DFT results

* In3AlSb4 (R3m): r2SCAN meta-GGA (remark: doubtful: it includes the strain energy of another functional's geometry) formation enthalpy -0.23 eV per atom
* ordered Sn0.5Si0.5O2 (Cmmm), -2% (001) biaxial strain: DFT (PBEsol) lowest q = 0 optical phonon frequency ν_opt (minus sign if imaginary) 120.5 cm^-1, ⟨ε∞⟩ 4.008, static refractive index n(0) averaged over directions 2.002
* TaN (tantalum nitride) (P6_3/mmc): PET-MAD-S 1.6 (machine-learned potential) mean atomic volume 10.7 Å^3/atom; vs experiment: volume = 9.89 Å³/atom (diffraction)
* Cs2AuBiBr6 (P4/mmm): DFT (PBEsol) unit-cell edge length a 5.587 Å, cell length c 11.47 Å, ρ 5.341 g/cm^3, average nearest-neighbor distance ⟨dNN⟩ 2.984 Å, shortest bond length from Au to its first coordination sphere 2.793 Å, maximum first-shell Au–neighbour separation r_max 2.887 Å
* Ga2AsSb (P3m1): DFT (PBE) unit-cell edge length a 4.222 Å, cell length c 6.961 Å, ρ 5.193 g/cm^3, average nearest-neighbor distance ⟨dNN⟩ 2.547 Å
* ordered Sn0.375Si0.625 (Cmm2), -2% strain applied along the [100] axis: DFT (PBEsol) mean atomic volume 24.6 Å^3/atom
* SnWO5 (Pm), +1.5% shear strain between [001] and [010]: DFT (PBEsol) (remark: doubtful: the cells may differ in a second way, such as a distortion that only some of them made, so their differences needn't come from the stated change) average nearest-neighbor distance ⟨dNN⟩ 1.887 Å
* SnSiGe2 (P3m1), -0.8% biaxial strain in the (0001) plane: PET-OMat-S (machine-learned potential) total energy per atom referenced to zero strain 1.281 meV per atom, average of the two in-plane principal stresses (tension taken as positive) -0.986 GPa